Calculated properties

compound; symmetry; system; theory; remark; result; observed
dreyerite (BiO₄V); -; -; rev-vdW-DF2; -; B0 118 GPa; BiO4V (C2/c): bulk modulus = 150 GPa
EuKPSe₄; P2₁/m, monoclinic; -; DFT (PBE); -; V/N 31 Å3/atom; volume = 29.30 Å³/atom (173 K, diffraction)
CaAl₂Si₂O₇(OH)₂·H₂O; Cmcm, orthorhombic; -; HSEsol; -; "lattice parameter along the a axis 5.783 Å; cell length b 8.766 Å; c-axis lattice parameter 13.036 Å"; a = 5.847, b = 8.79, c = 13.128 Å (295 K, diffraction, on the paper's own axes)
312 MAX phase C₂GeTi₃; -; -; r2SCANh; -; "C33 358 GPa; C44 149 GPa; C66 146 GPa"; -
InCl3; C2/m; -; DFT (PBEsol); -; E_form -1.2 eV per atom; formation enthalpy = -537 kJ/mol (298 K)
BCo; Pnma, orthorhombic; -; r2SCAN+rVV10; -; E_form -0.3 eV per atom; -
orthorhombic Br₃CsPb; -; -; r2SCAN meta-GGA; -; B0 19 GPa; bulk modulus = 17.5 GPa (orthorhombic perovskite, 300 K, high-pressure synchrotron powder XRD)
Fe3Al2Si4; Cmcm; -; r2SCAN+rVV10; -; spin contribution to the Fe magnetic moment 0.00 μ_B; -
Na₂O₁₃Ti₆; C2/m, monoclinic; -; r2SCAN+D4; -; calculated lowest direct bandgap 3.48 eV; band gap = 3.5 eV (powder)
Ba3V2O8; R-3m; -; HSE06 hybrid DFT; -; "lattice parameter along the a axis 5.806 Å; c-axis lattice parameter 21.255 Å"; a = 5.791, c = 21.321 Å (diffraction)
BiCdClO₂; P2₁/m, monoclinic; -; r2SCAN meta-GGA; -; V/N 19 Å3/atom; volume = 18.65 Å³/atom (293 K, diffraction)
tetragonal BFe₂; I4/mcm, tetragonal; -; HSE06+D3; -; V/N 9 Å3/atom; volume = 9.24 Å³/atom (diffraction)
Si₂Zr; Cmcm, orthorhombic; -; DFT (PBEsol); -; B0 136 GPa; -
full-Heusler Ru₂SiV; -; -; revPBE; -; E_form -0.5 eV per atom; -
CdP₂Sn chalcopyrite; -; -; HSE06+D3; -; "lattice parameter along the a axis 5.856 Å; c-axis lattice parameter 11.427 Å"; a = 5.9, c = 11.513 Å (X-ray diffraction)
CrO₂Pd delafossite; -; -; PBE+U; -; V/N 12 Å3/atom; -
lacunar spinel GaMo₄S₈; F-43m, cubic; -; LAK; -; V/N 19 Å3/atom; volume = 17.77 Å³/atom (diffraction)
FeGeH₆O₆; P1, triclinic; -; r2SCAN+D4; -; E_form -1.3 eV per atom; -
spinel Sn3N4; Fd-3m; -; vdW-DF2; -; B0 126 GPa; bulk modulus = 158 GPa (powder, high-pressure X-ray diffraction in argon)
nichromite (Cr₂NiO₄); -; -; r2SCAN0; in its own antiferromagnetic order; magnetic moment 0.0 μB/atom; saturation moment per atom = 0.0457 μB (spinel)
wurtzite GaN; P6₃mc, hexagonal; geometry optimized at the r²SCAN+rVV10 level; r2SCAN meta-GGA; of the electrons alone, at long wavelengths; "RI 2.32; birefringence Δn 0.0347"; refractive index = 2.5 (wurtzite, 298 K, near band gap energy)
B2 GaRh; Pm-3m, cubic; -; BLYP; -; V/N 15 Å3/atom; volume = 13.55 Å³/atom (diffraction)
ZrSiS; P4/nmm; -; r2SCAN+D3; without LO-TO splitting; maximum zone-center phonon frequency (no LO-TO splitting) 353 cm^-1; highest zone-centre phonon = 347 cm⁻¹ (tetragonal PbFCl-type, single crystal, 300 K, Raman spectroscopy)
AlB2-type B₂Lu; -; -; BEEF-vdW; -; "lattice parameter along the a axis 3.236 Å; c-axis lattice parameter 3.710 Å"; a = 3.244 Å (AlB2 type)